First-principles data

At the optB88-vdW level, TaMoS$_4$ [Cm, monoclinic] shows a theoretical band gap of 0.00 eV.
Experimentally, YNbO4 (monoclinic fergusonite, C2/c) has a band gap of 4.55 eV (powder, UV-vis diffuse reflectance). According to GGA-PBE, YNbO4 [P2/c] has a theoretical smallest direct gap of 3.715 eV.
According to GGA-PBE, the TiTaC$_2$(110) surface [P4/mmm, tetragonal] (11.0 Å thick film) has a work function of 3.68 eV.
According to GGA-PBE, Br substituting for S in S [P3121] (under +1.5% of biaxial strain in the (0001) plane, 1 in 24) has a net spin moment of the cell of 1 μB and a largest spin moment on one atom of 0.234 μB.
Experimentally, GaS (P63/mmc) has an ionisation energy of 6.5 eV. According to optB86b-vdW, a sheet of 2H-GaS (1L) has an ionization energy of 6.44 eV.
According to AM05, a neutral Ga vacancy in Cu2AlGaS4 [P-3m1] (32-atom cell, from the pure elements) (remark: doubtful: it includes the strain energy of another functional's geometry) has a formation energy of 4.01 eV.
According to GGA-PBE, Ga4SeS5 [P1] has a mean distance from S to its 2 nearest neighbours of 2.341 Å.
According to revPBE+D3(BJ), alpha-Mg$_3$Bi$_2$ has a volume of 27.1 Å³ per atom.